First-principles data

Task: estimate the AM05 result for the hafnium niobium titanium oxide HfNbTi2O8 (No. 47).
Answer: electronic DOS in a window of about ±0.4 eV centered on the Fermi energy 0.407 states/eV per atom

Task: estimate the r2SCAN meta-GGA result for ordered CaAs0.5P2.5 (No. 8).
Answer: ΔEf -0.71 eV atom⁻¹

Q: What does DFT-LDA give for HfZrTi2O8 (Pmmm) (remark: doubtful: it includes the strain energy of another functional's geometry)?
A: The ΔEf is -3.52 eV atom⁻¹.

Q: What does DFT (PBEsol) give for a Se_i^0 center in antifluorite K2Se (24-atom cell, Se-rich) (remark: doubtful: it includes the strain energy of another functional's geometry)?
A: The E_form is 0.69 eV.

Q: What does DFT-LDA give for the (10-10) face of gallium aluminum nitride GaAl5N6 (No. 157) (4.7 Å film)?
A: The conduction band minimum below the vacuum level is 3.77 eV.

Q: What does DFT (PBE) give for the scandium aluminum indium nitride Sc4AlInN6 (No. 8)?
A: The density ρ is 4.983 g/cm³, the mean nearest-neighbour distance is 2.202 Å, the lattice constant a is 16.44 Å, the length of lattice vector b is 3.167 Å, the lattice constant c is 5.499 Å and the lattice angle β of the conventional cell is 109.2 °.

Task: estimate the DFT (PBE) result for monoclinic HfO2.
Answer: lattice constant a 5.164 Å, length of lattice vector b 5.208 Å, lattice constant c 5.346 Å and lattice angle β of the conventional cell 99.65 °
Measurements on it find a = 5.116, b = 5.172, c = 5.295 Å (on the paper's own axes).

Q: What does DFT (PBE) give for Ga substituting for Si (site 4 of 6) in GeSi11 (P1) (1 in 33)?
A: The substitution energy is 0.70 eV.

Q: What does r2SCAN meta-GGA give for a neutral Sn interstitial in Sn3S5Se (P3m1) (36-atom cell, from the pure elements) (remark: doubtful: it includes the strain energy of another functional's geometry)?
A: The E_form is 1.45 eV.

Task: estimate the rSCAN result for C14 Laves phase ZrRe2.
Answer: electronic DOS in a window of about ±0.4 eV centered on the Fermi energy 0.864 states/eV per atom

Task: estimate the DFT (PBEsol) result for body-centered cubic Mo.
Answer: lattice constant a 3.130 Å, density ρ 10.39 g/cm³, mean nearest-neighbour distance 2.710 Å and minimum distance between any two atoms 2.710 Å
In experiments on it, a = 3.146 Å (X-ray powder camera) and the density is 10.2 g/cm³ (cubic).

Task: estimate the HSE06 hybrid DFT result for a 2D sheet of molybdenum telluride MoTe2.
Answer: calculated energy band gap 0.00 eV